First-principles data

compound & space group & system & functional & remark & result & expt. \\
\hline
MgIn$_{2}$SnO$_{6}$ & P$\bar{6}$m2 & - & MACE-MPA-0 (machine-learned potential) & - & elastic constant C44 54.51 GPa; Poisson's ratio (Hill average) 0.401 & - \\
La$_{2}$NiSiO$_{6}$ & P4/mmm & - & MACE-MPA-0 (machine-learned potential) & not the ground state & elastic constant C44 104.7 GPa; Poisson's ratio (Hill average) 0.260; longitudinal speed of sound in a polycrystal 7.017 km/s; transverse speed of sound in a polycrystal 3.998 km/s; elastic Debye temperature 588.5 K & - \\
Zr2NP & R-3m & - & PET-OMat-S (machine-learned potential) & - & elastic constant C44 132.6 GPa; Poisson's ratio (Hill average) 0.255; longitudinal speed of sound in a polycrystal 7.128 km/s; transverse speed of sound in a polycrystal 4.090 km/s; elastic Debye temperature 545.7 K & - \\
K$_{4}$PCl & R$\bar{3}$m & - & DFT-PBEsol & - & elastic constant C44 6.29 GPa & - \\
alpha-Mg$_{3}$Bi$_{2}$ & P$\bar{3}$m1 & - & DFT-PBE & doubtful & elastic constant C44 10.42 GPa; Poisson's ratio (Hill average) 0.341; longitudinal speed of sound in a polycrystal 3.084 km/s; transverse speed of sound in a polycrystal 1.515 km/s; elastic Debye temperature 165.7 K & longitudinal speed of sound = 3.12 km/s (polycrystal, resonant ultrasound spectroscopy), transverse speed of sound = 1.52 km/s, Debye temperature = 175 K (single crystal, calorimetric, T^3 term of low-temperature heat capacity) \\
wurtzite CdTe & - & optimized starting from the Cmc2_1 phase & MACE-MPA-0 (machine-learned potential) & - & elastic constant C44 9.92 GPa; energy relative to the wurtzite structure 0.00 meV/atom; Poisson's ratio (Hill average) 0.342; longitudinal speed of sound in a polycrystal 3.002 km/s; transverse speed of sound in a polycrystal 1.472 km/s; elastic Debye temperature 147.9 K & CdTe (F-43m): longitudinal speed of sound = 3.08 km/s; CdTe (cubic, F-43m): Debye temperature = 160 K; CdTe (zincblende, F-43m): Poisson's ratio = 0.41, transverse speed of sound = 1.7 km/s (300 K) \\
ZnHgS$_{2}$ & P$\bar{4}$m2 & - & Stillinger-Weber (force field) & - & elastic constant C44 19.68 GPa; Poisson's ratio (Hill average) 0.371; longitudinal speed of sound in a polycrystal 4.163 km/s; transverse speed of sound in a polycrystal 1.884 km/s; elastic Debye temperature 224.7 K & - \\
SiSn & R$\bar{3}$m & - & GFN1-xTB (tight binding) & - & elastic constant C44 21.50 GPa; Poisson's ratio (Hill average) 0.356; Vickers hardness (empirical estimate) 3.315 GPa; longitudinal speed of sound in a polycrystal 4.689 km/s; transverse speed of sound in a polycrystal 2.217 km/s; elastic Debye temperature 246.7 K & - \\
Sr$_{2}$ZnH$_{6}$ & I4/mmm & - & PET-MAD-S 1.6 (machine-learned potential) & - & elastic constant C44 33.58 GPa; Poisson's ratio (Hill average) 0.231; longitudinal speed of sound in a polycrystal 4.445 km/s; transverse speed of sound in a polycrystal 2.630 km/s; elastic Debye temperature 380.9 K & - \\
Ba2ZrTiO6 & P4mm & - & rigid-ion Morse (force field) & doubtful & elastic constant C44 101.2 GPa; Poisson's ratio (Hill average) 0.263; longitudinal speed of sound in a polycrystal 6.970 km/s; transverse speed of sound in a polycrystal 3.951 km/s; elastic Debye temperature 545.8 K & - \\
Sn2Ge3Pb3 & P3m1 & - & MACE-MPA-0 (machine-learned potential) & - & elastic constant C44 3.90 GPa; Poisson's ratio (Hill average) 0.422; longitudinal speed of sound in a polycrystal 2.394 km/s; transverse speed of sound in a polycrystal 0.880 km/s; elastic Debye temperature 92.49 K & - \\
LaZrTaO$_{6}$ & P312 & - & PET-OMat-S (machine-learned potential) & - & elastic constant C44 51.03 GPa; Poisson's ratio (Hill average) 0.321; longitudinal speed of sound in a polycrystal 5.652 km/s; transverse speed of sound in a polycrystal 2.901 km/s; elastic Debye temperature 395.3 K & - \\
Ga$_{2}$AlSb$_{3}$ & P3m1 & - & MACE-MPA-0+D3(BJ) (machine-learned potential) & - & elastic constant C44 22.22 GPa & - \\
Hf$_{5}$SiN$_{8}$ & R$\bar{3}$m & - & MACE-MPA-0+D3(BJ) (machine-learned potential) & - & elastic constant C44 78.52 GPa; Poisson's ratio (Hill average) 0.318; longitudinal speed of sound in a polycrystal 5.782 km/s; transverse speed of sound in a polycrystal 2.985 km/s; elastic Debye temperature 432.9 K & - \\
YScN$_{2}$ & P4/mmm & - & PET-MAD-S 1.6 (machine-learned potential) & - & elastic constant C44 138.1 GPa; Poisson's ratio (Hill average) 0.172; longitudinal speed of sound in a polycrystal 8.187 km/s; transverse speed of sound in a polycrystal 5.154 km/s; elastic Debye temperature 715.7 K & - \\
Nb$_{3}$Mo$_{3}$PtAl & R3 & - & SevenNet-l3i5 (machine-learned potential) & - & elastic constant C44 85.50 GPa; Poisson's ratio (Hill average) 0.346; longitudinal speed of sound in a polycrystal 5.521 km/s; transverse speed of sound in a polycrystal 2.676 km/s; elastic Debye temperature 350.9 K & - \\
Cs2HgS & Fm-3m & - & vdW-DF-C09 & - & elastic constant C44 19.19 GPa; Poisson's ratio (Hill average) 0.330; longitudinal speed of sound in a polycrystal 2.525 km/s; transverse speed of sound in a polycrystal 1.272 km/s; elastic Debye temperature 131.0 K & - \\
trigonal Ga4TeSeS2 & No. 156 & - & MACE-MPA-0+D3(BJ) (machine-learned potential) & - & elastic constant C44 13.72 GPa; Poisson's ratio (Hill average) 0.250 & - \\
low cristobalite (SiO$_{2}$) & - & - & PET-OMAD-S (machine-learned potential) & - & elastic constant C44 67.72 GPa & C44 = 67.2 GPa (single crystal, Brillouin scattering) \\
Mn$_{2}$TiSnO$_{6}$ & R3 & - & rigid-ion Morse (force field) & - & elastic constant C44 95.03 GPa; Poisson's ratio (Hill average) 0.273; longitudinal speed of sound in a polycrystal 7.347 km/s; transverse speed of sound in a polycrystal 4.105 km/s; elastic Debye temperature 606.6 K & - \\
Ti$_{3}$Co$_{3}$Ge$_{2}$Si & P$\bar{6}$ & - & PET-OMat-S (machine-learned potential) & - & elastic constant C44 102.1 GPa; Poisson's ratio (Hill average) 0.294; longitudinal speed of sound in a polycrystal 6.390 km/s; transverse speed of sound in a polycrystal 3.454 km/s; elastic Debye temperature 481.8 K & - \\
PbVO2Se & P4/mmm & - & SevenNet-l3i5 (machine-learned potential) & - & elastic constant C44 16.92 GPa & - \\
Ru$_{6}$Rh$_{7}$Co & P3m1 & - & MACE-MPA-0 (machine-learned potential) & - & elastic constant C44 130.1 GPa & - \\
Fe$_{2}$Co$_{3}$Ag$_{3}$ & P4mm & - & EAM (force field) & - & elastic constant C44 80.76 GPa & - \\
scacchite (MnCl$_{2}$) & - & - & DFT (LDA) & not the ground state & elastic constant C44 7.76 GPa; largest spin moment on one atom 4.541 μB; Poisson's ratio (Hill average) 0.305 & - \\
MgZn$_{3}$O$_{4}$ & P3m1 & - & MACE-MPA-0 (machine-learned potential) & - & elastic constant C44 37.74 GPa & - \\
wurtzite InAs & - & - & DFT-PBEsol & - & elastic constant C44 20.85 GPa & - \\
rock-salt NbC & - & - & DFT-PBEsol & - & elastic constant C44 181.7 GPa; Poisson's ratio (Hill average) 0.219; longitudinal speed of sound in a polycrystal 8.837 km/s; transverse speed of sound in a polycrystal 5.299 km/s; elastic Debye temperature 784.8 K & C44 = 150 GPa (rock salt, single crystal), Poisson's ratio = 0.227, Debye temperature = 740 K (NaCl type, from elastic constants) \\
Ni$_{3}$PdIn$_{2}$ & I4mm & - & SevenNet-0 (machine-learned potential) & - & elastic constant C44 5.77 GPa; Poisson's ratio (Hill average) 0.433 & - \\
Fe$_{6}$PtPd & P4/mmm & - & EAM (force field) & - & elastic constant C44 82.72 GPa; Poisson's ratio (Hill average) 0.368; longitudinal speed of sound in a polycrystal 4.371 km/s; transverse speed of sound in a polycrystal 1.996 km/s; elastic Debye temperature 290.2 K & - \\
MgTiO$_{3}$ & R$\bar{3}$ & in the unit cell of MgSiO$_{3}$ & rigid-ion Morse (force field) & - & elastic constant C44 108.7 GPa & - \\
ZrS$_{2}$ & Fm$\bar{3}$m & - & GFN1-xTB (tight binding) & - & elastic constant C44 19.30 GPa; Poisson's ratio (Hill average) 0.338; longitudinal speed of sound in a polycrystal 5.309 km/s; transverse speed of sound in a polycrystal 2.627 km/s; elastic Debye temperature 321.2 K & - \\